Computed values

We ran LDA on rock-salt PbSe in Fm-3m and found that its energy relative to the Pm-3m phase is -199.4 meV per atom.
When Mn3Co3S8 in R-3m (+1.2% biaxial strain in the (0001) plane) is calculated with PBE, the out-of-plane strain ε_⊥ for the (0001) orientation is -0.812 %.
We ran LAK on AlPtBa in P-6m2, no. 187 (same cell size and shape as BaPtSb) and found that its near-Fermi-level density of states (DOS, window half-width ≈ 0.2 eV) is 0.744 states/eV per atom and its mean carrier speed at the Fermi energy is 4.389 10⁵ m/s.
When SnAl in P63/mmc, no. 194 (same cell size and shape as GaSn) is calculated with PBE, the calculated band gap is 0.00 eV.
We ran PBE on MgCdCo4O6 in P3m1 (+1.5% biaxial strain in the (0001) plane) and found that its lattice constant a is 3.342 Å, its unit cell dimension c is 15.93 Å, its volumetric mass density is 5.048 g/cc, its mean NN distance is 1.990 Å, its shortest Cd nearest-neighbour distance is 2.195 Å and its distance from Cd to its farthest first-shell neighbor is 2.263 Å.
We ran PBE+D3(BJ) on Ga3InTeSe3 in P3m1, no. 156 and found that its C13 is 10.49 GPa, its C33 is 37.32 GPa, its C44 is 9.28 GPa and its Hill-averaged Poisson ratio is 0.251.
When Ga2In2SeTe3 in Fmm2, no. 42 ((001)-plane biaxial strain: -0.75%) is calculated with LDA, the atomic volume is 26.2 Å3/atom.
When Ni10ZrBa in P6/mmm, no. 191 ((0001)-plane biaxial strain: +1%) is calculated with PBE, the atomic volume is 14.1 Å3/atom.
We ran PBEsol on Al2FeO4 spinel ((001)-plane biaxial strain: +0.75%) (remark: doubtful: the average over energy may be far from the value at the Fermi level itself, and can even change the other way) and found that its near-Fermi-level density of states (DOS, window half-width ≈ 0.4 eV) is 0.395 states/eV per atom.
When Ga2B3N3As2 in Cm, no. 8 (pressure: 4 GPa) is calculated with PBE, the calculated direct band gap is 1.038 eV.
When B2NP in P-6m2, no. 187 is calculated with SevenNet-l3i5+D3(BJ) (machine-learned potential) (remark: doubtful: it relaxed to a cell whose proportions differ from the given one's by over 8%), the G_H is 25.48 GPa, the polycrystalline Young's modulus (Hill) is 69.95 GPa, the C11 is 339.9 GPa, the C12 is 265.7 GPa, the C13 is -7.42 GPa and the C33 is 56.03 GPa.
We ran PBEsol on AlSc2N3 in I-4m2, no. 119 (remark: without LO-TO splitting) and found that its highest optical phonon frequency at Γ is 696 cm-1.
We ran rev-vdW-DF2 on ZnPbSSe in P-6m2, no. 187 and found that its atomic volume is 29.6 Å3/atom.
We ran PBE on ZnCdTe2 in P3m1 (-2.25% uniaxial strain along [11-20], other dimensions held) and found that its mean NN distance is 2.732 Å, its shortest Zn nearest-neighbour distance is 2.666 Å and its distance from Zn to its farthest first-shell neighbor is 2.724 Å.
We ran PBEsol on PdNi3Si4 in Pm, no. 6 (ε_[010] = -1.2%, uniaxial) and found that its distance from Si to its farthest first-shell neighbor is 2.745 Å and its avg. transverse strain ε_T is 0.569 %.
When rocksalt LiBr (under +5.4% shear between [001] and [110]) is calculated with PBE (remark: without LO-TO splitting), the highest optical phonon frequency at Γ is 143 cm-1. Measurements on LiBr (Fm-3m) find a highest zone-centre phonon of 170 cm⁻¹ (film, far-infrared transmission).
When PtSTe in P-6m2, no. 187 is calculated with LDA, the calculated band gap is 0.00 eV.
When Bi5SbTe6 in P3m1, no. 156 is calculated with GFN1-xTB (tight binding) (remark: without LO-TO splitting), the highest optical phonon frequency at Γ is 203 cm-1.
We ran r2SCAN on VZrHfN3 in P3m1, no. 156 ((0001)-plane biaxial strain: -2.4%) (remark: doubtful) and found that its out-of-plane strain ε_⊥ for the (0001) orientation is 2.180 %.
We ran PET-OMAD-S (machine-learned potential) on ZrSn2PtSe8 in C2/m and found that its atomic volume is 24.9 Å3/atom.
We ran CHGNet 0.3.0+D3(BJ) (machine-learned potential) on t-HfO2 ((110)-plane biaxial strain: +1%) and found that its strain energy is 2.471 meV per atom and its mean in-plane stress σ_∥ (positive = tensile) is 3.670 GPa.
We ran PBE+D3(BJ) on TiZrHfTe6 in P3m1, no. 156 ((0001)-plane biaxial strain: -0.75%) and found that its strain energy is 0.862 meV per atom and its mean in-plane stress σ_∥ (positive = tensile) is -0.675 GPa.
When Al2Ga4PAs5 in Cm, no. 8 is calculated with PET-OMat-S (machine-learned potential), the atomic volume is 23.2 Å3/atom.
We ran MACE-MPA-0 (machine-learned potential) on Pt5InP in P4/mmm (+1.5% biaxial strain in the (001) plane) and found that its strain energy is 6.131 meV per atom and its mean in-plane stress σ_∥ (positive = tensile) is 3.956 GPa.